* Co2MnN3 [I-4m2, no. 119]: DFT (r2SCAN) net magnetic moment μ 0.00 μB/atom
* O40Sn4Ti15W(100) [P1, no. 1]: DFT (r2SCAN) specific surface energy 1.02 J m⁻²
* CaFeO4 [I41/amd]: r2SCAN+U net magnetic moment μ 0.00 μB/atom
* ordered Ba0.2Sr0.8O [P63/mmc, no. 194]: r2SCAN+rVV10 cell volume per atom 17.6 Å³/atom
* Ge4TeSe3 [R-3m]: r2SCAN+rVV10 bulk modulus 31 GPa; vs observed: Ge4TeSe3 (alloy, P63mc): bulk modulus = 20 GPa (synchrotron powder XRD in a diamond anvil cell)
* GdBi3O6 [P-4]: DFT (r2SCAN) (remark: the magnetic order is undecided) net magnetic moment μ 0.00 μB/atom
* K2PPt8 [Amm2, no. 38]: DFT (PBEsol) G 60 GPa, E 159 GPa
* As7Li2Te12 [Cm, no. 8]: DFT (r2SCAN) formation energy from the elements -0.12 eV per atom
* Co3Ni2Ga4Ge2 [Immm]: DFT (r2SCAN) bulk modulus 153 GPa
* Ge2Na2O5 [Pbca, no. 61]: derived from HSE06, and from the study of self-trapping (r2SCAN, with the carrier's self-interaction removed), with any spin-orbit correction theoretical energy gap, corrected for any spin-orbit coupling, minus the depth of the self-trapped hole (STH) state measured from the VBM 2.20 eV
* GaInS3 [Cmc21, no. 36]: r2SCAN+rVV10 G 18 GPa, E 48 GPa
* Fe2La3Sb6 [P21/m, no. 11]: DFT (r2SCAN) theoretical density 6.92 g cm⁻³, energy above the convex hull of competing phases 50 meV atom⁻¹, energy of cohesion 4.11 eV per atom, total density of states (TDOS) at E_F 0.34 per eV per atom